Simulation summary

formula; symmetry; functional; result; observed
Ga₃ZnMg₂; P6₃/mmc, no. 194; DFT-LDA; enthalpy of formation -0.10 eV atom⁻¹; -
HgIBr; P2₁2₁2₁, no. 19; r²SCAN, on the structure from r²SCAN+rVV10, of the electrons alone; "n (r²SCAN) 2.146; r²SCAN-calculated refractive index anisotropy Δn 0.263"; -
ScGd₂H₃S₃; P6̄m2, no. 187; r2SCAN meta-GGA; enthalpy of formation -1.64 eV atom⁻¹; -
CePO; Cmce, no. 64; r²SCAN+rVV10; "density 5.96 g/cm^3; formation energy ΔE_cp relative to the most competing phases 73 meV/atom; atomisation energy per atom 6.08 eV atom⁻¹; N(E_F) 0.35 per eV per atom"; -
AgBiSe2; P21/m; r²SCAN+rVV10; "density 7.40 g/cm^3; formation energy ΔE_cp relative to the most competing phases 51 meV/atom; atomisation energy per atom 3.06 eV atom⁻¹"; AgBiSe2 (P-3m1): density 7.95 g/cm³ (300 K, X-ray density)
CoMg₂O₃; Immm, no. 71; r2SCAN meta-GGA; volume per atom 9.3 Å^3/atom; -
BiPd; P6₃/mmc, no. 194; the learned potential PET-MAD, at its own relaxed structure and not DFT's; "MLIP-relaxed volume 22.64 Å^3/atom; E_f (MLIP energies, MLIP-relaxed geometries) -0.303 eV atom⁻¹; machine-learned force field energy above the hull of competing phases at MLFF-optimised geometries -27 meV/atom"; volume 22.04 Å³/atom (diffraction)
BiNaK₂F₆; Fm3̄m, no. 225; HSE06 hybrid DFT; calculated minimum direct band gap 6.34 eV; -
RbSrNb2O6; P4/mmm; r2SCAN meta-GGA; calculated VBM–CBM gap 0.00 eV; -
TaCu₃Se₂S₂; Cmm2, no. 35; DFT (PBE); calculated VBM–CBM gap 1.70 eV; -
NiFeSb₂; P3̄m1, no. 164; r²SCAN+rVV10; "largest atom-resolved magnetic moment 2.59 Bohr magnetons; saturation magnetic polarisation J_s 0.00 T; modulus of the electron spin polarization P(E_F) 0.0 %; lowest energy among non-FM spin configurations, referenced to FM -48 meV per magnetic atom"; -
CaRbCl₃; Cmcm, no. 63; r2SCAN meta-GGA; enthalpy of formation -2.58 eV atom⁻¹; -
V₃Co₂O₁₀; C2, no. 5; r2SCAN meta-GGA; "density 5.15 g/cm^3; atomisation energy per atom 5.52 eV atom⁻¹"; -
LiGeP; R3m, no. 160; rev-vdW-DF2; density 2.97 g/cm^3; -
double perovskite RuLa₂NaO₆; -; r2SCAN meta-GGA; "density 6.20 g/cm^3; formation energy ΔE_cp relative to the most competing phases -39 meV/atom; atomisation energy per atom 5.87 eV atom⁻¹"; -
B2 MgLa; -; DFT (PBE); net magnetic moment μ 0.00 Bohr magnetons per atom; -
Be₂YF₇; Cmmm, no. 65; DFT (PBE); enthalpy of formation -3.58 eV atom⁻¹; -
PdICl; Pc, no. 7; r²SCAN+rVV10; "density 5.54 g/cm^3; atomisation energy per atom 2.87 eV atom⁻¹"; -
HgAu₂Mg₃; P4/mmm, no. 123; r2SCAN meta-GGA; enthalpy of formation -0.49 eV atom⁻¹; -
half-Heusler MnPdSb; F-43m; r²SCAN+rVV10; enthalpy of formation -0.47 eV atom⁻¹; -
Fe₂₃Zr₄Hf₉; C2/m, no. 12; r2SCAN meta-GGA; net magnetic moment μ 1.15 Bohr magnetons per atom; -
CdCaO₂; R3̄m, no. 166; DD-r²SCANH with spin-orbit coupling; calculated VBM–CBM gap 4.37 eV; Cd0.5Ca0.5O (alloy, Fm-3m): optical gap 2.83 eV
InLu₃C; Pm3̄m, no. 221; r2SCAN meta-GGA; "shear modulus μ 81 GPa; E-modulus 190 GPa"; -
ScFeO₃; P6₃/mmc, no. 194; r²SCAN+U; net magnetic moment μ 0.00 Bohr magnetons per atom; -